crystal	space group	system	theory	remark	net magnetization [μ_B/atom]	experiment
tetragonal Mn₂Cu₃	I4/mmm	at the lattice parameters of Mn₂Au₃	r2SCAN	-	1.74	-
trigonal SrFeCr₂O₈	P3̄m1	-1% [112̄0] uniaxial strain	r2SCAN	-	0.33	-
rhombohedral MnRu₂Zn	R3̄m	-	SOGGA11	-	0.00	-
orthorhombic PdNO₂F₆	Cmmm	-	r²SCAN+D3(BJ)	-	0.10	-
tetragonal InCuFe₂S₄	I4̄2m	(001) plane strained biaxially by +1.5%	r2SCAN	-	0.00	-
orthorhombic BaCr₂O₅	Pmmn	+4.5% [001] uniaxial strain	r²SCAN+rVV10	-	0.00	-
monoclinic HfVSe₃Te	Pm	AFM stacking of FM (001) layers	MVS	-	0.03	-
Pu2O3	P-3m1	-	r²SCAN+SOC	-	1.94	-
cubic Fe₆In₂N	Fm3̄m	-	r2SCAN	-	1.71	-
trigonal Cs₂IrF₆ (cesium hexafluoroiridate(IV))	P3̄m1	-	PBEsol	-	0.11	-
monoclinic Li₂Cu₂CrTe₄	C2/m	-	PBEsol	-	0.31	-
MnCoNi2	Pmmm	+0.75% biaxial strain in the (001) plane	PBEsol	-	0.00	-
PdPt4Ni3	I4/mmm	+0.5% biaxial strain in the (110) plane	HSE06	-	0.62	-
orthorhombic VFeNi₄	Cmmm	-	r²SCAN-L	doubtful	0.00	-
orthorhombic MnFe₈Ni₃	Pmmm	-	HSE06	-	2.61	-
UAsTe	P4/nmm	-	r²SCAN-L	-	0.82	UAsTe (I4/mmm): saturation moment per atom = 0.43 μB (magnetization)
cubic BaVO₃	Pm3̄m	-	LDA+U	-	0.20	-
RbTiBr3	P63/mmc	-2.4% biaxial strain in the (11-20) plane	OFR2	doubtful: the k-mesh, or the interpolation on it, may be too coarse	0.28	-
tetragonal VSn₂O₆	P4₂/mnm	-	r2SCAN	not the ground state	0.11	-
tetragonal Ti₄CoNi₈Al₃	P4/mmm	under 8 GPa pressure	r²SCAN+rVV10	-	0.38	-
monoclinic Co₆CuAu	P2/m	-	r2SCAN	-	1.39	-
Mn2CoAl	F-43m	+1.5% biaxial strain in the (110) plane, other dimensions held	PBEsol	doubtful	0.50	unstrained Mn2CoAl (F-43m): saturation moment per atom = 0.515 μB (polycrystal, 5 K, SQUID VSM magnetisation)
tetragonal MgMnCoPt	P4̄2m	(100) plane strained biaxially by -1%	PBEsol	-	1.04	-
Mn14FeSn	Amm2	-	PBEsol	doubtful	0.11	-
orthorhombic NbRu₂CoAl₂	Pmma	-	LDA	-	0.00	-
Fe2Pt5Zn	I4/mmm	spins ferromagnetic	HSE06	-	1.04	-
tetragonal Co₆BSnPb	P4₂/mmc	-	PBEsol	-	0.28	-
rhombohedral CrRuIrGa	R3m	+2% [11̄00] uniaxial strain, lateral dimensions fixed	r2SCAN	-	0.00	-
triclinic CuV₂O₆ (copper metavanadate)	P1̄	-2% [001] uniaxial strain	r2SCAN	-	0.11	-
monoclinic C₄H₁₂CuN₂O₆	C2/c	-	vdW-DF-C09	-	0.04	-
rhombohedral FeCo₃Pt₃	R3m	-	PBEsol	-	1.26	-
Mn3TeO6	R-3	-	r²SCAN+rVV10	-	1.50	-